DFT results

We ran LAK on PbSi₃CGe₃ (No. 25) and found that its average volume per atom is 20.7 Å³ per atom.
We ran GFN1-xTB (tight binding) on C (R-3m) (-1% biaxial strain in the (0001) plane) and found that its average volume per atom is 8.5 Å³ per atom. In the lab, unstrained C (Fd-3m) shows a volume of 5.67 Å³/atom (diffraction).
When PtNiSi2 (Pmc21) is calculated with r2SCAN meta-GGA, the average volume per atom is 13.5 Å³ per atom.
When Sn₇ZnO₈ (No. 25) (biaxially strained by -1.5% in the (001) plane) is calculated with PET-OMat-S+D3(BJ) (machine-learned potential), the average volume per atom is 16.8 Å³ per atom.
When δ-Ni₂Al₃ is calculated with DFT (PBE), the average volume per atom is 13.9 Å³ per atom.
We ran DFT (PBEsol) on AlGaAs₂ (No. 8) (Cm-type order, 56% pairs of dissimilar atoms) and found that its average volume per atom is 23.0 Å³ per atom.
We ran SevenNet-l3i5 (machine-learned potential) on Cu₂NBr (No. 115) and found that its average volume per atom is 16.9 Å³ per atom.
We ran MACE-MPA-0 (machine-learned potential) on CdSO4 (Cmcm) and found that its average volume per atom is 13.9 Å³ per atom. As measured, CdSO4 (Pmn21) has a volume of 12.12 Å³/atom (diffraction).
When Ba₃Sn₂Te₇ (No. 139) (P = 1 GPa) is calculated with MACE-MPA-0 (machine-learned potential), the average volume per atom is 37.3 Å³ per atom.
When Fe₃CoB₂ (No. 42) is calculated with DFT (PBEsol), the average volume per atom is 8.6 Å³ per atom.
When ErCo₂BP (No. 63) is calculated with DFT (PBE), the average volume per atom is 12.9 Å³ per atom.
We ran PBE+D3(BJ) on WReSe₄ (No. 187) (P = 2 GPa) and found that its average volume per atom is 18.9 Å³ per atom.
We ran r2SCAN meta-GGA on PbZr₃O₄F₆ (No. 225) (P = 16 GPa) and found that its average volume per atom is 10.8 Å³ per atom.
We ran DFT (PBEsol) on strontium titanate (No. 99) (P = 1.5 GPa) and found that its average volume per atom is 11.7 Å³ per atom. As measured, SrTiO3 (Pm-3m) at ambient pressure has a volume of 11.85 Å³/atom (diffraction).
We ran DFT (PBEsol) on Co₃Pd₃Sb₂ (No. 99) and found that its average volume per atom is 14.1 Å³ per atom.
When zinc-blende AlAs (F-43m) is calculated with DFT-LDA, the average volume per atom is 22.4 Å³ per atom. When AlAs (F-43m) is measured, the volume is 22.67 Å³/atom (diffraction).